Computed values

KBiS2 (C2/c) by r²SCAN+rVV10 => volume 28.9 Å³/atom; vs experimental value: KBiS2 (R-3m): volume = 27.18 Å³/atom (293 K, diffraction)
AuSbTe (Pca2_1) by r²SCAN+D4 => volume 28.6 Å³/atom
K3Ba2Bi3 (I4cm) by r²SCAN+rVV10 => volume 43.2 Å³/atom
SnI2·2H2O (Fmm2) by rev-vdW-DF2 => volume 19.5 Å³/atom